First-principles data

Task: estimate the PBE result for a sheet of Hf2Sn2TeS3Se4 (+1% biaxial strain in its plane).
Answer: mean nearest-neighbour distance 2.592 angstrom, geometric thickness (center to center of the outermost atoms) 3.354 angstrom, shortest Hf nearest-neighbour distance 2.440 angstrom and d_max from Hf to its first coordination shell 3.011 angstrom

Q: What does PBE give for a nanosheet of InGaSe₂ (+2.4% biaxial strain in its plane) (remark: doubtful)?
A: The CBM depth below vacuum is 4.83 eV.

Task: estimate the Vashishta (force field) result for SiO2 (C2/c) (-1.5% biaxial strain in the (001) plane).
Answer: strain-induced change in total energy 1.375 meV per atom and avg. in-plane stress (+ = tension) -1.063 GPa

Q: What does r2SCAN give for zinc blende ZrC?
A: The mean atomic volume is 16.5 Å3/atom.
Experiment gives ZrC (Fm-3m) a volume of 12.98 Å³/atom (298 K, diffraction).

Q: What does PBE give for Co2MoAl (Fm-3m)?
A: The mean atomic volume is 12.8 Å3/atom.

Task: estimate the PET-OMat-S (machine-learned potential) result for Fe₃CuZn₄ (#229) (remark: not the ground state).
Answer: mean atomic volume 12.7 Å3/atom

Task: estimate the PBE+D3(BJ) result for Sn2SeTe3 (P3m1) (on the lattice of Mo2SeTe3).
Answer: D(E) averaged from about 0.2 eV below to about 0.2 eV above EF 0.617 states/eV per atom

Task: estimate the MACE-MPA-0 (machine-learned potential) result for Pb₂TiTaO₆ (#123).
Answer: ΔEf -2.36 eV/atom

Task: estimate the PET-OMat-S (machine-learned potential) result for Pb₃S₂Se (#164) (remark: without LO-TO splitting).
Answer: ω_max(Γ) 220 cm⁻¹

Q: What does LDA give for GaAlSb₂ (#156) (+1.5% uniaxial strain along [1-100], other dimensions held) (remark: without LO-TO splitting)?
A: The ω_max(Γ) is 316 cm⁻¹.

Q: What does PBEsol give for Li3Pb (Fm-3m)?
A: The unit-cell edge length a is 6.633 angstrom, the theoretical density is 5.190 g/cm³ and the mean nearest-neighbour distance is 2.872 angstrom.
In experiments on Li3Pb (Fm-3m), a = 6.687 Å (295 K, X-ray diffraction) and the density is 5.06 g/cm³ (β-Li3Bi type, X-ray density, X-ray diffraction).

Q: What does PBEsol give for Pd₂Ni₂AuIn₅ (#6) (-1% biaxial strain in the (001) plane) (remark: doubtful)?
A: The D(E) averaged from about 0.2 eV below to about 0.2 eV above EF is 0.408 states/eV per atom and the strain-induced change in total energy is 1.706 meV per atom.

Task: estimate the PBEsol result for In₂O₃ (#114).
Answer: theoretical density 6.013 g/cm³, mean nearest-neighbour distance 2.077 angstrom, unit-cell edge length a 7.321 angstrom, cell parameter along the c axis 5.723 angstrom and average of the 5 shortest interatomic distances from the In site 2.135 angstrom
Experimentally, In2O3 (D5_3, Ia-3) has a density of 7.179 g/cm³.

Q: What does r2SCAN+D3(BJ) give for HfSnSe₂Te₂ (#6)?
A: The mean atomic volume is 29.5 Å3/atom.

Q: What does PBEsol give for SnGe₅Si₁₀ (#1) (-3.6% uniaxial strain along [010])?
A: The strain-induced change in total energy is 12.97 meV per atom and the uniaxial tensile stress (negative in compression) is -5.328 GPa.

Q: What does LDA give for Li₂AgSb (#225) (remark: doubtful: differences from other cells or methods may come from unequal k-meshes, smearings or other settings)?
A: The lowest optical-branch frequency at the BZ center (negative for an imaginary mode) is 70.86 cm⁻¹.

Q: What does PET-OMAD-S+D3(BJ) (machine-learned potential) give for ZrTiN2Br2 (Pmm2)?
A: The mean atomic volume is 18.6 Å3/atom.

Task: estimate the PBEsol result for In₂GaAl₃P₆ (#115) (remark: doubtful).
Answer: electron effective mass 0.35 m0

Q: What does optB88-vdW give for Li₂TiO₃ (#15) (-2.4% biaxial strain in the (001) plane, other dimensions held)?
A: The electron effective mass is 0.99 m0.

Task: estimate the rVV10 result for WTa₃Se₄Te₄ (#156) (+0.5% uniaxial strain along [0001]).
Answer: unit-cell edge length a 3.571 angstrom, cell parameter along the c axis 27.45 angstrom, theoretical density 8.505 g/cm³, mean nearest-neighbour distance 2.706 angstrom, shortest Ta nearest-neighbour distance 2.626 angstrom and d_max from Ta to its first coordination shell 2.830 angstrom

Task: estimate the PBE result for MnCoCuPb (#216).
Answer: magnetic moment 1.12 μ_B/atom

Task: estimate the PBE result for PbGe₇ (#156) (+1.2% uniaxial strain along [1-100]).
Answer: mean atomic volume 26.3 Å3/atom

Q: What does PBEsol give for InB₂N₂Sb (#8)?
A: The mean atomic volume is 20.7 Å3/atom.

Q: What does revPBE give for LaTi₃Si₄ (#6) (-2.4% biaxial strain in the (010) plane)?
A: The D(E) averaged from about 0.2 eV below to about 0.2 eV above EF is 0.591 states/eV per atom.